Calculated properties

compound, space group, system, functional, remark, atomic volume [A^3/atom], measured
cubic HfTa₃CN₃, "Pm-3m, no. 221", -, DFT-PBEsol, -, 10.8, -
tetragonal Al₂BP₂As, "I-4m2, no. 119", -, DFT-PBEsol, -, 17.9, -
Ta3WMo2, P4/mmm, -, HISS+SOC, -, 16.6, -
D022 NbAl₃, "I4/mmm, no. 139", -, rev-vdW-DF2, -, 16.0, -
rhombohedral BaTiO₃, "R3m, no. 160", biaxially strained by +2% in the (10-10) plane, vdW-DF-C09, -, 13.1, unstrained BaTiO3 (R3m): volume = 12.84 Å³/atom (diffraction)
monoclinic Zr₂Te₃SeCl₄, "Cm, no. 8", -, hybrid DFT (HSE06), -, 32.2, -
cubic InScCu₄, "F-43m, no. 216", -, HISS, -, 14.7, -
triclinic Ga₂Al₂Te₃SSe₂, "P1, no. 1", -, hybrid DFT (HSE06), -, 28.7, -
Mg5Au, P4/mmm, -, SCAN, -, 20.7, -
4H-Ge, "P6₃/mmc, no. 194", initial structure: P63/mmc, r²SCAN-L, -, 23.4, "Ge (Fd-3m): volume = 22.64 Å³/atom (298 K, diffraction)"
tetragonal LaAu₂GeSi, "I4mm, no. 107", -, r²SCAN+SOC, -, 20.1, -
monoclinic BaPb₄SnS₆, "C2/m, no. 12", -, DFT (r2SCAN), -, 27.5, -
orthorhombic BaYAgS₃, "Cmcm, no. 63", -, PET-OMAD-S (machine-learned potential), -, 23.4, -
Nb5Ge, Cmmm, -, DFT (r2SCAN), -, 17.5, -
trigonal IrCu₂, "P-3m1, no. 164", -, HISS, -, 12.7, -
zircon GdVO₄, -, -, SOGGA, -, 13.5, "volume = 13.86 Å³/atom (293 K, diffraction)"
Ta4Nb3, I4/mmm, -, PET-OMat-S (machine-learned potential), -, 18.3, -
rhombohedral CaMgPH, "R-3m, no. 166", -, SOGGA11, -, 19.4, -
rhombohedral Mg₃HgO₄, "R-3m, no. 166", -, DFT (LDA), -, 10.2, -
tetragonal BaPtGe₃, "I4mm, no. 107", -, DFT (r2SCAN), -, 21.7, "volume = 21.31 Å³/atom (293 K, diffraction)"
Zn3MoO6, R3, -, DFT (r2SCAN), -, 10.8, -
NbTaAl6, C2/m, -, DFT (r2SCAN), -, 15.7, -
InGa4P2Sb3, R3m, -, DFT (r2SCAN), -, 26.4, -
tetragonal HfRhPtGa, "I-4m2, no. 119", -, optB86b-vdW, -, 15.7, -
cubic LaAuF₆, "Fm-3m, no. 225", -, DFT-PBEsol, doubtful, 21.3, -
tetragonal CsO₄Br, "I4₁/amd, no. 141", -, DFT (LDA), -, 17.3, volume = 20.42 Å³/atom (diffraction)
orthorhombic CdZn₃SeS₃, "Amm2, no. 38", -, Stillinger-Weber (force field), -, 21.8, -
elpasolite-type Rb₂NaAlF₆, -, -, DFT-PBEsol, -, 14.3, -
Rb2ZrClBr5, I4mm, -, B3PW91, -, 36.7, -
Ag4TeS7, P1, +3.6% biaxial strain in the (001) plane, DFT (r2SCAN), -, 23.6, -
MgCd2STe2, Cm, -, DFT (LDA), -, 29.0, -
scheelite-type BaMoO₄, -, -, PET-OMAD-S (machine-learned potential), -, 16.5, "volume = 16.67 Å³/atom (298 K, diffraction)"